Calculated properties

ordered AlSe0.75S0.25 [No. 156], +0.5% uniaxial strain along [11-20] by HSE => calculated smallest valence-to-conduction band gap at the same k-point 3.054 eV
Y3GaN4 [No. 166] by HSE => calculated smallest valence-to-conduction band gap at the same k-point 2.404 eV
Ge3Si [P-4m2] by HSE => calculated smallest valence-to-conduction band gap at the same k-point 1.218 eV
Cd2SeTe [R3m], -1% biaxial strain in the (0001) plane by GGA-PBE (remark: doubtful: the gap is so narrow that the bands may be crossed or inverted) => calculated smallest valence-to-conduction band gap at the same k-point 0.140 eV
tetragonal ZrOS [No. 129], -1.5% biaxial strain in the (001) plane by DFT-LDA => calculated smallest valence-to-conduction band gap at the same k-point 0.462 eV
P2MoO8 [No. 58] by HSE06@PBE => calculated smallest valence-to-conduction band gap at the same k-point 2.880 eV
β-Lu2Si2O7 by GGA-PBE => calculated smallest valence-to-conduction band gap at the same k-point 4.849 eV; vs observed: optical gap 7.15 eV (10 K, exciton peak in synchrotron VUV luminescence excitation)
antifluorite Rb2Se by PBE0@PBE => calculated smallest valence-to-conduction band gap at the same k-point 3.604 eV
Ba3WS6 [Fm-3m] by GGA-PBE (remark: doubtful: the gap is so narrow that the bands may be crossed or inverted) => calculated smallest valence-to-conduction band gap at the same k-point 0.192 eV
wurtzite AlSb [P63mc] by GW (G0W0 from PBE) => calculated smallest valence-to-conduction band gap at the same k-point 1.580 eV; vs observed: AlSb (F-43m): smallest direct gap 2.22 eV (single crystal, 300 K, p-type, electroreflectance)
InVC2 [No. 160], +4.5% biaxial strain in the (11-20) plane by B3LYP => calculated smallest valence-to-conduction band gap at the same k-point 2.048 eV
Cd3SeTe2 [No. 8] by GGA-PBE => calculated smallest valence-to-conduction band gap at the same k-point 0.629 eV
SrAl2TiO6 [No. 155], at 12 GPa by GLLB-SC => calculated smallest valence-to-conduction band gap at the same k-point 3.520 eV
LaYO3 [P3m1] by LDA (VWN) => calculated smallest valence-to-conduction band gap at the same k-point 4.296 eV
Sc2AlN3 [No. 71], +3% biaxial strain in the (001) plane by AM05 => calculated smallest valence-to-conduction band gap at the same k-point 1.587 eV
ZrSiC2 [P63mc] by GLLB-SC => calculated smallest valence-to-conduction band gap at the same k-point 1.894 eV